Relaxed structures from a DFT study of Hf on Mg's site in MgAl2O4 (Fd-3m)

They can include metastable forms and reference structures, such as a clean host or a free molecule. Learned potentials proposed many of the starting structures, and made any amorphous part.

A periodic cell (Al52HfMg25O104, charge -1, atomic moments summing to 0.5 μB), relaxed in r2SCAN:
182
Lattice="12.1271 4.0424 0 4.0424 0 12.1271 0 -12.1271 4.0424" pbc="T T T"
Mg 9.074 1.016 0.99
O 1.901 -2.134 1.889
O 10.003 -2.146 1.911
O 4.152 0.105 1.893
O 12.227 0.104 1.904
Al 2.015 -4.046 2.01
Al 8.098 -2.041 2.021
Al 6.069 -0.009 2.01
Al 12.098 1.998 1.995
O 3.926 -4.154 2.11
O 6.18 -1.92 2.119
O 7.98 -0.12 2.12
O 10.181 2.106 2.137
Mg 7.067 -5.056 3.028
Mg 3.025 -1.014 3.007
Mg 11.109 -1.018 3.03
O 6.131 -8.194 3.926
O 3.934 -5.927 3.916
O 2.132 -4.12 3.91
O 10.145 -4.079 3.944
O 7.971 -1.905 3.931
O 6.175 -0.108 3.914
O 12.019 2.137 3.902
Al 4.045 -4.033 4.018
Al 6.063 -2.022 4.025
Al 8.091 -0.001 4.029
Al 10.107 2.007 4.037
O 4.148 -10.231 4.135
Al 8.026 -8.076 4.064
Al 2.024 -6.016 4.057
O 5.949 -3.927 4.137
O 4.15 -2.123 4.122
O 1.896 0.12 4.109
O 8.192 1.905 4.141
O 9.889 -7.976 4.224
O 1.922 -7.882 4.224
O 8.127 -6.166 4.198
Al 10.044 -6.041 4.173
Al 12.107 -3.978 4.172
O 12.241 -2.065 4.195
O 10.003 0.11 4.151
Hf 0.937 -11.048 4.847
O 11.685 -5.614 4.945
Mg 5.029 -7.056 5.04
Mg 5.054 1.005 5.032
Mg 13.134 1.027 5.036
Mg 9.069 -2.996 5.095
O 5.943 -10.229 5.944
O 4.146 -3.913 5.925
O 5.948 -2.123 5.921
O 8.203 0.117 5.931
O 10.005 1.922 5.938
Al 4.058 -10.086 6.044
O 8.064 -8.02 5.974
O 1.973 -6.045 5.971
Al 4.027 -2.02 6.028
O 2.159 -9.917 6.141
O 11.934 -8.222 6.133
Al 9.979 -8.111 6.1
Al 2.052 -7.961 6.108
O 9.769 -6.245 6.134
Al 7.976 -6.089 6.111
Al 6.043 -4.024 6.065
O 12.319 -3.702 6.136
Al 12.169 -1.91 6.115
O 3.917 -0.109 6.124
Al 10.103 0.022 6.077
O 3.956 -8.166 6.196
O 6.107 -5.932 6.195
O 7.935 -4.14 6.188
O 2.112 -1.896 6.152
O 10.222 -1.87 6.191
O 12.016 -0.042 6.201
Mg 11.144 -5.074 6.911
Mg 7.125 -1.057 7.022
Mg 7.01 -9.125 7.114
Mg 3.065 -4.974 7.12
O 3.922 -1.939 7.905
O 3.929 -10.001 7.956
O 2.158 -8.18 8
O 10.197 -8.225 7.989
O 7.892 -5.944 8.019
O 6.141 -4.123 7.983
O 12.029 -1.822 8.026
O 10.207 -0.079 7.988
Al 4.072 -0.015 8.014
Al 2.017 -10.09 8.076
Al 4.044 -8.079 8.104
Al 12.106 -8.079 8.068
Al 6.019 -6.032 8.115
Al 8.09 -4.051 8.079
Al 10.129 -2.022 8.083
O 6 0.066 8.065
Al 12.116 0.056 8.123
Al 14.156 2.056 8.099
O 5.928 -7.958 8.211
O 4.128 -6.159 8.224
O 12.234 -6.17 8.157
O 10.025 -3.953 8.159
O 8.223 -2.149 8.188
O 14.037 0.157 8.226
O 12.241 1.952 8.215
Mg 9.09 -7.049 9.066
Mg 5.021 -2.997 9.101
Mg 13.13 -3.019 9.084
Mg 9.068 1.039 9.09
O 4.252 -0.069 9.819
O 4.14 -7.981 10.011
O 12.231 -7.976 9.97
O 5.924 -6.163 10.016
O 14.042 -6.176 9.977
O 8.226 -3.961 9.986
O 10.032 -2.16 9.989
Al 6.128 -0.062 9.987
O 12.245 0.154 10.027
O 14.059 1.97 10.03
Al 8.096 -10.086 10.077
Al 6.058 -8.068 10.109
Al 14.136 -8.084 10.085
Al 4.021 -6.068 10.128
Al 12.134 -6.069 10.09
Al 10.137 -4.067 10.076
Al 8.128 -2.061 10.1
Al 14.15 0.037 10.13
Al 12.139 2.062 10.125
O 6.176 -9.982 10.169
O 7.97 -8.169 10.192
O 10.233 -5.97 10.208
O 3.926 -4.152 10.225
O 12.044 -4.169 10.213
O 6.233 -1.963 10.194
O 14.245 -1.905 10.231
O 8.029 -0.168 10.193
O 10.209 2.14 10.208
Mg 3.047 -9.129 11.139
Mg 11.114 -9.082 11.116
Mg 7.081 -5.062 11.106
Mg 11.139 -1.021 11.105
Mg 15.213 3.186 11.162
O 8.009 -9.985 11.945
O 6.166 -8.197 12.001
O 14.26 -8.176 11.994
O 3.928 -5.968 12.037
O 12.037 -5.977 12.019
O 10.239 -4.177 12.005
O 8.014 -1.955 12.008
O 6.258 -0.197 11.984
O 14.254 -0.116 12.031
O 11.983 2.137 12.02
Al 6.086 -10.135 12.056
Al 8.071 -8.09 12.121
Al 10.112 -6.076 12.125
Al 12.149 -4.068 12.133
Al 4.034 -4.05 12.125
Al 6.088 -2.075 12.101
Al 14.151 -2.038 12.139
Al 8.133 -0.034 12.101
O 4.182 -10.242 12.245
O 9.983 -7.976 12.237
O 8.192 -6.179 12.232
O 5.953 -3.953 12.229
O 12.246 -2.153 12.236
O 4.157 -2.145 12.22
O 10.013 0.097 12.228
O 14.064 -3.964 12.268
Mg 9.124 -3.065 13.13
Mg 5.032 -7.124 13.175
Mg 13.182 -7.06 13.184
O 6.138 -10.313 13.862
O 8.152 -7.991 14.045
O 9.979 -6.176 14.036
O 12.242 -3.952 14.034
Al 10.074 -8.087 14.148
Al 8.065 -6.077 14.142
Al 14.183 -4.082 14.199
Al 4.201 -10.262 14.287
O 11.996 -8.167 14.272
O 6.155 -5.95 14.257
O 3.966 -8.238 14.39
O 14.303 -5.988 14.39
Mg 6.94 -9.138 15.183
Al 10.089 -10.105 16.152

A periodic cell (Al52HfMg25O104, charge -1, atomic moments summing to 0.7 μB), relaxed in r2SCAN:
182
Lattice="12.1271 4.0424 0 4.0424 0 12.1271 0 -12.1271 4.0424" pbc="T T T"
Mg 9.093 1.035 1.004
O 10.027 -2.151 1.936
O 1.914 -2.131 1.914
O 4.156 0.124 1.929
O 12.241 0.116 1.924
Al 2.03 -4.028 2.016
Al 8.111 -2.022 2.03
Al 6.076 -0.006 2.023
Al 12.125 2.025 2.019
O 3.942 -4.136 2.11
O 6.195 -1.908 2.135
O 7.995 -0.111 2.133
O 10.201 2.108 2.167
Mg 7.076 -5.054 3.017
Mg 3.022 -0.998 3.027
Mg 11.145 -1.024 3.054
O 11.682 -6.885 3.596
O 6.12 -8.208 3.939
O 3.984 -5.891 3.92
O 2.15 -4.117 3.924
O 8.01 -1.915 3.941
O 6.2 -0.111 3.933
O 12.024 2.14 3.943
Al 10.03 -6.172 3.999
O 10.254 -4.257 3.95
Al 4.073 -4.018 4.019
Al 6.091 -2.018 4.039
Al 8.112 -0.001 4.043
Al 7.99 -8.121 4.085
Al 2.067 -6 4.07
O 5.981 -3.916 4.141
O 4.17 -2.119 4.128
O 1.914 0.134 4.15
Al 10.119 2.019 4.055
O 4.142 -10.215 4.172
O 9.787 -8.135 4.219
O 2.109 -7.821 4.238
O 8.137 -6.2 4.157
Al 12.253 -4.096 4.16
O 12.277 -2.137 4.183
O 10.02 0.108 4.164
O 8.205 1.907 4.164
Hf 0.928 -10.745 4.979
Mg 9.153 -3.063 5.042
Mg 5.043 -7.044 5.056
Mg 5.089 1.002 5.065
Mg 13.142 1.018 5.051
O 9.944 -6.22 5.943
O 4.176 -3.921 5.93
O 5.971 -2.125 5.936
O 8.213 0.115 5.949
O 5.965 -10.225 5.968
O 8.106 -7.972 6.014
O 1.968 -6.052 6
Al 4.045 -2.034 6.029
O 10.003 1.918 5.96
Al 4.099 -10.076 6.104
Al 10.039 -8.12 6.077
Al 2.095 -7.952 6.136
Al 8.061 -6.071 6.073
Al 6.081 -4.028 6.061
O 12.33 -3.774 6.139
Al 12.169 -1.956 6.104
O 3.937 -0.126 6.13
Al 2.017 -0.01 6.053
Al 10.114 0.009 6.075
O 4 -8.155 6.243
O 11.993 -8.229 6.169
O 6.163 -5.929 6.189
O 7.99 -4.146 6.17
O 2.131 -1.912 6.158
O 10.236 -1.896 6.179
O 12.023 -0.072 6.194
O 2.227 -9.902 6.269
Mg 11.156 -5.075 6.996
Mg 7.127 -1.043 7.045
Mg 7.046 -9.109 7.127
Mg 3.086 -4.978 7.127
O 3.943 -1.954 7.908
O 3.975 -9.978 8.023
O 2.191 -8.152 8.047
O 10.208 -8.195 7.986
O 7.974 -5.935 7.988
O 6.187 -4.125 7.979
O 12.028 -1.841 8.025
O 10.215 -0.093 7.982
Al 4.087 -0.044 7.999
Al 2.051 -10.068 8.148
Al 4.08 -8.06 8.137
Al 12.122 -8.069 8.076
Al 6.074 -6.034 8.107
Al 8.112 -4.038 8.082
Al 10.133 -2.018 8.088
Al 12.129 0.037 8.116
O 6.021 0.105 8.112
Al 14.164 2.039 8.102
O 5.973 -7.947 8.235
O 12.252 -6.155 8.217
O 4.175 -6.14 8.231
O 10.031 -3.942 8.179
O 8.23 -2.136 8.198
O 14.047 0.146 8.227
O 12.243 1.936 8.212
Mg 9.096 -7.061 9.095
Mg 5.049 -3.009 9.101
Mg 13.141 -2.998 9.108
Mg 9.083 1.012 9.094
O 4.223 -0.057 9.792
O 4.172 -7.951 10.036
O 12.236 -7.971 9.996
O 14.048 -6.173 10.02
O 5.969 -6.149 10.022
O 8.225 -3.936 9.996
O 10.019 -2.133 10.001
Al 6.08 -0.046 10.045
O 12.246 0.141 10.023
O 14.058 1.963 10.029
Al 8.096 -10.097 10.11
Al 6.079 -8.061 10.132
Al 12.128 -6.058 10.11
Al 4.055 -6.042 10.135
Al 10.13 -4.043 10.096
Al 8.111 -2.03 10.114
Al 14.161 0.043 10.136
Al 12.132 2.042 10.129
O 6.191 -9.977 10.208
O 7.985 -8.18 10.225
O 10.221 -5.949 10.217
O 3.942 -4.135 10.233
O 12.036 -4.145 10.225
O 6.218 -1.943 10.203
O 14.269 -1.885 10.235
O 7.987 -0.121 10.216
O 10.194 2.128 10.212
Mg 3.039 -9.085 11.129
Mg 11.116 -9.091 11.12
Mg 7.09 -5.03 11.127
Mg 11.129 -1.001 11.125
Mg 15.206 3.2 11.169
O 7.986 -9.985 12.013
O 6.175 -8.195 12.032
O 14.267 -8.203 11.987
O 12.011 -5.954 12.011
O 3.944 -5.943 12.044
O 10.23 -4.149 12.018
O 7.989 -1.916 12.024
O 6.168 -0.154 12.001
O 14.264 -0.103 12.04
O 11.945 2.096 12.029
Al 6.078 -10.118 12.111
Al 8.083 -8.08 12.136
Al 10.105 -6.059 12.127
Al 4.043 -4.023 12.141
Al 12.144 -4.04 12.137
Al 6.06 -2.023 12.126
Al 14.162 -2.015 12.142
Al 8.07 -0.005 12.135
Al 10.073 2.001 12.118
O 4.166 -10.249 12.185
O 9.992 -7.971 12.237
O 8.197 -6.167 12.24
O 5.955 -3.923 12.24
O 14.052 -3.917 12.24
O 4.147 -2.123 12.237
O 12.252 -2.121 12.249
O 9.98 0.095 12.245
Mg 13.097 -7.122 13.102
Mg 9.118 -3.022 13.136
Mg 5.045 -7.096 13.178
O 5.946 -10.27 14.007
O 8.173 -7.977 14.042
O 9.992 -6.176 14.034
O 12.244 -3.922 14.044
Al 3.998 -10.217 14.074
Al 10.079 -8.093 14.149
Al 8.085 -6.055 14.15
O 14.171 -5.947 14.167
Al 14.176 -4.076 14.168
O 3.959 -8.298 14.285
O 11.975 -8.198 14.27
O 6.179 -5.935 14.263
Mg 7.015 -9.1 15.179

A periodic cell (Al24HfMg11O48, charge -1, net moment 1 μB), relaxed in HSE06 with forces of up to 0.29 eV/Å left:
84
Lattice="-8.0847 -4.0424 4.0424 -4.0424 4.0424 8.0847 -4.0424 8.0847 -4.0424" pbc="T T T"
Al -4.024 6.04 -2.046
O -5.955 6.155 -1.924
O -9.871 3.845 -0.159
O -4.133 6.199 -0.15
O -5.948 7.965 -0.118
Al -8.006 4.029 -0.039
Al -6.048 6.075 -0.026
O -3.974 1.937 0.137
Al -2.057 2.056 0.128
O -6.141 4.17 0.094
O -7.947 5.96 0.087
Hf -11.138 5.137 0.803
Mg -7.066 9.158 0.948
Mg -7.069 0.965 1.053
O -4.067 0.068 1.935
O -10.165 1.917 1.896
O -7.963 4.194 1.881
O -6.137 5.984 1.884
Al -2.144 -0.021 2.044
Al -4.135 1.993 2.044
Al -6.058 4.073 2.016
Al -8.024 6.121 1.992
Al -10.028 -0.019 2.079
O -2.334 1.842 2.058
O -6.006 2.176 2.135
O -12.288 3.907 2.076
O -4.174 3.956 2.088
O -9.923 6.292 2.091
O -8.117 8.032 2.139
O -8.123 -0.148 2.269
Mg -9.051 3.051 3.02
Mg -4.986 7.069 3.025
Mg -5.217 -1.073 3.079
O -10.029 -0.022 3.943
O -4.195 2.153 3.901
O -5.941 4.007 3.904
O -8.147 6.19 3.91
O -9.92 8.014 3.947
Al -12.119 4.062 4.006
Al -3.982 4.052 3.956
Al -10.066 6.105 4.017
Al -8.02 8.094 4.043
Al -6.046 2.115 4.078
O -10.199 4.192 4.086
O -11.979 5.963 4.083
O -7.902 9.992 4.142
Al -8.061 0.085 4.176
O -6.139 0.238 4.231
O -7.942 1.998 4.189
O -6.094 8.161 4.186
O -8.498 -1.556 4.926
Mg -11.135 9.134 4.989
Mg -11.126 1.066 5.062
Mg -6.992 5.124 5.088
O -3.792 4.009 5.759
O -11.985 4.157 5.901
O -10.186 5.971 5.906
O -7.922 8.185 5.946
O -6.072 2.092 5.99
Al -10.078 4.075 6.027
Al -12.077 6.052 6.021
Al -5.985 0.176 6.105
O -7.848 0.359 6.112
O -9.963 2.197 6.121
Al -7.998 2.161 6.088
O -13.955 6.132 6.136
O -12.161 7.936 6.129
O -8.185 4.033 6.161
O -5.863 6.16 6.307
Mg -9.02 -1.037 6.858
Mg -4.926 3.237 7.136
Mg -9.079 7.086 7.054
O -8.163 2.228 7.941
O -10.017 3.966 7.929
O -10.133 0.075 8.027
Al -10.063 2.011 7.994
O -12.165 6.142 7.954
Al -8.13 4.082 8.11
Al -14.071 6.008 8.063
O -11.961 1.908 8.187
O -6.252 4.176 8.26
O -10.023 1.82 9.798
Al -10.013 -0.05 9.951
Al -11.924 1.869 10.258

A periodic cell (Al24HfMg11O48, charge -2, net moment 2 μB), relaxed in HSE06 with forces of up to 0.13 eV/Å left:
84
Lattice="-8.0847 -4.0424 4.0424 -4.0424 4.0424 8.0847 -4.0424 8.0847 -4.0424" pbc="T T T"
Al -4.016 6.088 -2.041
O -5.944 6.169 -1.915
O -9.861 3.842 -0.216
O -4.14 6.187 -0.12
O -5.957 7.962 -0.086
Al -8.011 4.039 -0.048
Al -6.044 6.08 -0.009
O -3.977 1.936 0.143
Al -2.048 2.047 0.104
O -6.141 4.165 0.097
O -7.926 5.958 0.092
Hf -11.175 5.164 0.621
Mg -7.062 0.981 1.042
Mg -7.084 9.151 0.958
O -4.072 0.062 1.949
O -10.173 1.937 1.884
O -7.964 4.182 1.88
O -6.149 5.974 1.902
Al -4.132 1.978 2.045
Al -6.062 4.071 2.016
Al -8.065 6.104 2.001
Al -10.044 0.001 2.067
Al -2.106 -0.01 2.062
O -2.333 1.836 2.065
O -6.003 2.179 2.135
O -4.173 3.954 2.088
O -8.132 8.018 2.142
O -8.151 -0.094 2.231
O -12.262 3.933 2.17
O -9.943 6.257 2.176
Mg -9.07 3.061 3.015
Mg -4.999 7.068 3.029
Mg -5.24 -1.093 3.105
O -10.038 -0.006 3.921
O -4.195 2.146 3.895
O -5.937 4.003 3.905
Al -3.97 4.035 3.945
O -8.137 6.196 3.932
Al -12.111 4.065 4.018
Al -10.07 6.096 4.024
O -9.92 8.022 3.97
Al -8.054 0.079 4.149
Al -6.044 2.117 4.091
O -10.186 4.179 4.13
O -11.979 5.965 4.12
Al -8.031 8.099 4.053
O -7.909 9.982 4.138
O -6.135 0.263 4.235
O -7.946 2.007 4.188
O -6.101 8.176 4.175
O -8.521 -1.534 4.911
Mg -11.122 9.15 4.999
Mg -11.118 1.058 5.067
Mg -7.003 5.11 5.084
O -3.772 3.973 5.732
O -11.979 4.15 5.923
O -10.176 5.968 5.926
O -6.068 2.096 5.998
Al -10.072 4.071 6.036
Al -12.069 6.049 6.028
O -7.929 8.213 5.952
Al -5.996 0.137 6.114
O -7.841 0.359 6.114
O -9.958 2.191 6.126
Al -7.983 2.156 6.089
O -13.948 6.118 6.123
O -12.141 7.932 6.117
O -8.182 4.026 6.172
O -5.915 6.189 6.273
Mg -8.988 -1.067 6.842
Mg -9.066 7.097 7.054
Mg -4.912 3.262 7.155
O -8.154 2.222 7.938
O -10.013 3.957 7.936
O -10.122 0.063 7.994
Al -10.045 1.997 7.986
O -12.165 6.146 7.95
Al -8.13 4.073 8.128
Al -14.083 6.022 8.051
O -11.957 1.902 8.181
O -6.275 4.17 8.272
O -9.987 1.798 9.773
Al -9.998 -0.064 9.919
Al -11.944 1.889 10.195

A periodic cell (Al24HfMg11O48, charge -1, net moment 1 μB), relaxed in DD-RSH-CAM:
84
Lattice="-8.0847 -4.0424 4.0424 -4.0424 4.0424 8.0847 -4.0424 8.0847 -4.0424" pbc="T T T"
Al -4.024 6.045 -2.041
O -5.954 6.162 -1.916
O -9.871 3.85 -0.149
O -4.142 6.204 -0.147
O -5.945 7.962 -0.119
Al -8.012 4.029 -0.032
Al -6.053 6.076 -0.023
O -3.967 1.932 0.139
Al -2.056 2.059 0.126
O -6.151 4.172 0.098
O -7.946 5.956 0.097
Hf -11.143 5.138 0.815
Mg -7.063 0.972 1.048
Mg -7.066 9.155 0.954
O -4.054 0.072 1.926
O -10.169 1.917 1.9
O -7.955 4.191 1.886
O -6.144 5.979 1.884
Al -2.137 -0.017 2.045
O -2.333 1.838 2.046
Al -4.126 1.992 2.044
Al -6.055 4.07 2.018
Al -8.025 6.116 1.999
Al -10.033 -0.015 2.081
O -5.992 2.175 2.136
O -12.286 3.906 2.091
O -4.176 3.953 2.093
O -9.918 6.286 2.104
O -8.123 8.026 2.146
O -8.131 -0.139 2.266
Mg -9.049 3.05 3.027
Mg -4.992 7.073 3.025
Mg -5.206 -1.072 3.067
O -10.034 -0.018 3.936
O -4.194 2.151 3.895
O -5.936 3.995 3.901
O -8.151 6.2 3.913
O -9.919 8.009 3.944
Al -3.978 4.046 3.952
Al -12.117 4.062 4.013
Al -10.067 6.102 4.022
Al -8.024 8.101 4.046
Al -6.042 2.106 4.076
O -10.198 4.191 4.098
O -11.975 5.959 4.087
Al -8.065 0.085 4.175
O -6.145 0.233 4.234
O -7.936 1.99 4.192
O -6.1 8.175 4.188
O -7.9 9.992 4.152
O -8.497 -1.556 4.909
Mg -11.131 9.134 4.994
Mg -11.127 1.067 5.06
Mg -6.996 5.114 5.084
O -3.79 4.02 5.747
O -11.982 4.164 5.902
O -10.19 5.969 5.906
O -7.927 8.196 5.945
O -6.075 2.078 5.981
Al -10.077 4.075 6.033
Al -12.079 6.056 6.022
Al -5.989 0.167 6.104
O -7.844 0.359 6.101
O -9.961 2.201 6.125
Al -7.997 2.153 6.088
O -13.954 6.141 6.141
O -12.169 7.936 6.134
O -8.187 4.02 6.164
O -5.871 6.169 6.304
Mg -9.018 -1.038 6.849
Mg -4.928 3.23 7.123
Mg -9.079 7.087 7.06
O -8.162 2.227 7.935
O -10.005 3.962 7.928
O -10.133 0.077 8.027
Al -10.058 2.009 7.99
O -12.171 6.146 7.951
Al -8.122 4.078 8.108
Al -14.072 6.019 8.07
O -11.954 1.901 8.168
O -6.25 4.182 8.265
O -10.033 1.819 9.786
Al -10.015 -0.047 9.947
Al -11.931 1.877 10.217

A periodic cell (Al24HfMg11O48, charge -2, net moment 2 μB), relaxed in DD-RSH-CAM:
84
Lattice="-8.0847 -4.0424 4.0424 -4.0424 4.0424 8.0847 -4.0424 8.0847 -4.0424" pbc="T T T"
Al -4.019 6.089 -2.035
O -5.946 6.174 -1.908
O -9.858 3.843 -0.211
O -4.149 6.189 -0.116
O -5.958 7.958 -0.089
Al -8.014 4.038 -0.043
Al -6.048 6.081 -0.005
O -3.973 1.933 0.145
Al -2.053 2.052 0.104
O -6.148 4.168 0.101
O -7.923 5.952 0.103
Hf -11.182 5.169 0.617
Mg -7.059 0.987 1.039
Mg -7.081 9.15 0.963
O -4.063 0.067 1.939
O -10.178 1.938 1.888
O -7.957 4.182 1.884
O -6.152 5.969 1.903
Al -4.125 1.975 2.045
Al -6.059 4.069 2.019
Al -8.062 6.103 2.008
Al -10.049 0.005 2.07
Al -2.103 -0.009 2.061
O -2.334 1.831 2.055
O -5.991 2.179 2.136
O -4.175 3.95 2.095
O -8.136 8.016 2.148
O -8.159 -0.088 2.23
O -12.268 3.924 2.182
O -9.932 6.26 2.188
Mg -9.069 3.061 3.021
Mg -5 7.071 3.03
Mg -5.23 -1.094 3.096
O -10.046 0.001 3.917
O -4.196 2.144 3.889
O -5.933 3.993 3.903
Al -3.967 4.029 3.943
O -8.138 6.205 3.936
Al -12.111 4.063 4.02
Al -10.069 6.095 4.025
O -9.917 8.021 3.965
Al -8.06 0.083 4.149
Al -6.042 2.11 4.089
O -10.188 4.18 4.138
O -11.974 5.959 4.12
Al -8.033 8.104 4.056
O -7.904 9.98 4.148
O -6.143 0.262 4.237
O -7.942 2.001 4.192
O -6.106 8.186 4.178
O -8.528 -1.527 4.894
Mg -11.12 9.148 5.002
Mg -11.121 1.061 5.067
Mg -7.007 5.105 5.083
O -3.766 3.979 5.719
O -11.976 4.156 5.92
O -10.18 5.965 5.922
O -6.072 2.086 5.989
Al -10.071 4.07 6.039
Al -12.071 6.051 6.026
O -7.932 8.22 5.951
Al -5.998 0.132 6.112
O -7.837 0.358 6.104
Al -7.981 2.149 6.089
O -9.956 2.194 6.133
O -13.945 6.125 6.126
O -12.147 7.929 6.122
O -8.185 4.015 6.174
O -5.921 6.197 6.273
Mg -8.989 -1.066 6.833
Mg -4.912 3.253 7.144
Mg -9.068 7.097 7.058
O -8.153 2.223 7.931
O -10.003 3.955 7.935
O -12.169 6.15 7.947
O -10.122 0.065 7.997
Al -10.04 1.995 7.984
Al -8.123 4.071 8.126
Al -14.083 6.029 8.057
O -11.952 1.897 8.177
O -6.276 4.178 8.275
O -9.993 1.795 9.76
Al -9.999 -0.061 9.921
Al -11.941 1.887 10.174
